DFT results

We ran HSE06 on NbLa2LiO6 (P21/c) and found that its calculated band gap is 5.2 eV.
When a (11-20)-oriented surface of Al2IrLa (R3m) (6.5-Å-thick slab) is calculated with HSE06, the calculated band gap is 0.0 eV.
We ran HSE06 on a (100)-oriented surface of TaTiScO6 (P42nm) (9.4-Å-thick slab) and found that its calculated band gap is 4.4 eV.
We ran HSE06+D3 on a sheet of ordered GaTe0.375Se0.625 (Cm) (2-layer stack) and found that its calculated band gap is 2.0 eV.
When NiSc3C4 (Immm) is calculated with HSE06, the calculated band gap is 0.0 eV. Measurements on it find a band gap of 0 eV (a metal, no gap).
When a (001)-oriented surface of ZnSc2N (Cmcm) (13.3-Å-thick slab) is calculated with PBEsol, the calculated band gap is 0.0 eV.
When Mn5FeGeGa (Amm2) is calculated with HSEsol, the calculated band gap is 0.0 eV.
When PtAu3 (P-6m2) is calculated with HSE06, the calculated band gap is 0.0 eV.
We ran HSE06 on CdSr2PAs (Cmc21) and found that its calculated band gap is 1.3 eV.
We ran PBEsol on a (110)-oriented surface of ordered Hf0.5Zr2.5In2 (P4/mmm) (6.6-Å-thick slab) and found that its calculated band gap is 0.0 eV.
When RhSrBaO3 (C2/m) is calculated with HSE12s, the calculated band gap is 0.0 eV.
When a (010)-oriented surface of BiIn3Te (P21/m) (9.4-Å-thick slab) is calculated with vdW-DF-cx, the calculated band gap is 0.0 eV.
We ran evGW0@r2SCAN on BP (P63/mmc) and found that its calculated band gap is 1.2 eV. Measurements on BP (F-43m) find a band gap of 2.0 eV (300 K).
We ran r2SCAN+SOC on a (10-10)-oriented surface of Al4PdIr2La (R-3m) (6.1-Å-thick slab) and found that its calculated band gap is 0.0 eV.
We ran HISS on LiC2HO2 (P-1) and found that its calculated band gap is 5.1 eV.
We ran HISS on a (100)-oriented surface of Rh3W (Pmmn) (6.5-Å-thick slab) and found that its calculated band gap is 0.0 eV.